- 2H delafossite CuGaO2: rev-vdW-DF2 average volume per atom 11.4 Å3/atom; vs experimental value: CuGaO2 (R-3m): volume = 11.32 Å³/atom (diffraction)
- antiperovskite BiCa3N in Pm-3m, cubic: PET-OMAD-S (machine-learned potential) average volume per atom 22.7 Å3/atom; vs experimental value: volume = 23.36 Å³/atom (diffraction)
- anatase-type O2Zr: PET-OMat-S+D3(BJ) (machine-learned potential) average volume per atom 14.4 Å3/atom; vs experimental value: O2Zr (P21/c): volume = 11.74 Å³/atom (diffraction)
- 2H-CSi, -2.25% equibiaxial strain in (10-10): PBEsol average volume per atom 10.0 Å3/atom; vs experimental value: unstrained CSi (P63mc): volume = 10.34 Å³/atom (diffraction)
- Al3Pt2 in P-3m1, trigonal, at p = 20 GPa: MACE-MPA-0 (machine-learned potential) average volume per atom 14.7 Å3/atom
- fcc Ag: PBEsol average volume per atom 16.6 Å3/atom; vs experimental value: volume = 17.06 Å³/atom (diffraction)
- Hf2N4TiZr in I-4m2, tetragonal: PBEsol average volume per atom 11.1 Å3/atom
- HfMo3N4 in P-6m2: r2SCAN average volume per atom 10.4 Å3/atom
- AgPtRuTa in F-43m, cubic: r2SCAN average volume per atom 15.7 Å3/atom
- wurtzite AsB: CHGNet 0.3.0 (machine-learned potential) average volume per atom 14.1 Å3/atom; vs experimental value: AsB (F-43m): volume = 13.63 Å³/atom (diffraction)
- ordered Hf0.5Ti0.5Si2 in F222, orthorhombic: PET-OMat-S (machine-learned potential) average volume per atom 15.3 Å3/atom
- AlGaHgS4 in I-4, tetragonal: LDA average volume per atom 21.3 Å3/atom
- rock-salt ILi, +1.5% equibiaxial strain in (001): PBEsol average volume per atom 26.3 Å3/atom; vs experimental value: unstrained ILi (Fm-3m): volume = 27.00 Å³/atom (diffraction)
- w-BN in P63mc, hexagonal: RPBE average volume per atom 6.0 Å3/atom; vs experimental value: BN (F-43m): volume = 5.91 Å³/atom (diffraction)
- rock-salt PbSe, uniaxial [001] strain of +4.5%: LDA average volume per atom 28.5 Å3/atom; vs experimental value: unstrained PbSe (Fm-3m): volume = 28.71 Å³/atom (diffraction)
- FH3Na4 in Pm-3m, cubic: PBEsol average volume per atom 13.3 Å3/atom
- NaInO2 in R-3m, -2.25% uniaxial strain along [0001]: SevenNet-0 (machine-learned potential) average volume per atom 12.7 Å3/atom
- B3 AlP: PBE average volume per atom 20.9 Å3/atom
- AuGeSc in F-43m, cubic: PBEsol average volume per atom 19.8 Å3/atom; vs experimental value: AuGeSc (P63mc): volume = 18.34 Å³/atom (diffraction)
- wurtzite GaN in P63mc, -3% biaxial strain in the (0001) plane: PBE average volume per atom 11.6 Å3/atom; vs experimental value: unstrained GaN (P63mc): volume = 11.52 Å³/atom (diffraction)
- elpasolite AgBiBr6Cs2: vdW-DF2 average volume per atom 38.8 Å3/atom
- GaIn2N3 in I4/mmm, tetragonal: PBEsol average volume per atom 11.7 Å3/atom
- B2NP in P3m1, trigonal, at p = 1.5 GPa: GFN1-xTB (tight binding) average volume per atom 8.9 Å3/atom
- Al3N2P in Imm2, orthorhombic: PET-OMAD-S (machine-learned potential) average volume per atom 13.1 Å3/atom
- anatase O2Ti in I41/amd, tetragonal, at p = 2.5 GPa: PBEsol average volume per atom 11.2 Å3/atom; vs experimental value: O2Ti (I41/amd) at ambient pressure: volume = 11.17 Å³/atom (diffraction)
- rock-salt HfN: PBEsol average volume per atom 11.3 Å3/atom; vs experimental value: volume = 11.53 Å³/atom (diffraction)
- zinc-blende CdTe in F-43m, cubic, -2% equibiaxial strain in (001): Stillinger-Weber (force field) average volume per atom 33.7 Å3/atom; vs experimental value: unstrained CdTe (F-43m): volume = 34.01 Å³/atom (diffraction)
- B1 BaS: PBE average volume per atom 33.5 Å3/atom; vs experimental value: volume = 32.58 Å³/atom (diffraction)
- AsBGaN in P-6m2, hexagonal, +1% equibiaxial strain in (0001): LDA average volume per atom 15.6 Å3/atom
- CMoSiW in P3m1, trigonal: PBEsol average volume per atom 12.3 Å3/atom
- Ge3Sn in P-4m2: r2SCAN average volume per atom 25.8 Å3/atom
- rock-salt MgS, at p = 15 GPa: PBEsol average volume per atom 15.1 Å3/atom; vs experimental value: MgS (Fm-3m) at ambient pressure: volume = 17.61 Å³/atom (diffraction)